Computed values

At the GW (G₀W₀@PBE) level, a (010)-oriented SrSnS₂ surface (Cm) (t_film = 5.9 Å) shows a calculated smallest direct gap of 3.234 eV.
According to HSE06 hybrid DFT, a (100)-oriented BaAu₂P₄ surface (Fddd) (t_film = 4.9 Å) has a calculated smallest direct gap of 0.679 eV.
According to HSE12s, a (110)-oriented Cs₂Pt₂NiSe₄ surface (Fmmm) (t_film = 5.7 Å) has a calculated smallest direct gap of 0.444 eV.
At the HSE12s level, the (100) surface of In3Al2N2P3 (Imm2) (3.8 Å film) shows a calculated smallest direct gap of 1.674 eV.
At the HISS level, BaCF (C2/m) shows a calculated smallest direct gap of 5.400 eV.
According to HSE06 hybrid DFT, a (100)-oriented KAg₂SbSe₄ surface (I4̄2m) (t_film = 17.5 Å) (remark: doubtful: the cells may differ in a second way, such as a distortion that only some of them made, so their differences needn't come from the stated change) has a calculated smallest direct gap of 1.375 eV.
According to HISS, a (010)-oriented HgZn₄S₃Te₂ surface (Cm) (t_film = 4.1 Å) has a calculated smallest direct gap of 3.508 eV.
According to HSE06+D3(BJ), Hf₃S₂SeTe₃ (R3) has a calculated smallest direct gap of 1.226 eV.
At the mBEEF level, ZnSnO3 (Pnc2) shows a calculated smallest direct gap of 1.809 eV. In experiments on ZnSnO3 (R-3), the optical gap is 3.7 eV (at an unstated temperature, by optical absorption).
At the GW (G₀W₀@PBEsol) level, a (100)-oriented Ga₄AlN₃P₂ surface (C2) (t_film = 7.7 Å) (remark: doubtful: the cells may differ in a second way, such as a distortion that only some of them made, so their differences needn't come from the stated change) shows a calculated smallest direct gap of 1.916 eV.
At the HSE06 hybrid DFT level, a (010)-oriented MgZn₃SSe₃ surface (Cm) (t_film = 8.0 Å) shows a calculated smallest direct gap of 3.367 eV.
According to HSE06 hybrid DFT, a (112̄0)-oriented BaSrNCl surface (R3m) (t_film = 7.9 Å) has a calculated smallest direct gap of 1.614 eV.
At the HSE06 hybrid DFT level, a (100)-oriented Cd₄HgSe₅ surface (I4̄m2) (t_film = 6.5 Å) shows a calculated smallest direct gap of 2.008 eV.
According to HSE06 hybrid DFT, a (112̄0)-oriented MgSn₂As₂ surface (R3̄m) (t_film = 8.1 Å) has a calculated smallest direct gap of 0.345 eV.
At the HSE06 hybrid DFT level, Al₂PSb (R3m) shows a calculated smallest direct gap of 1.232 eV.
At the HSE06 hybrid DFT level, a (010) thin film of SrWO₄ (thickness ≈ 12 Å, indices referred to the ordered cell, S substituted for the outermost O) shows a calculated smallest direct gap of 2.903 eV.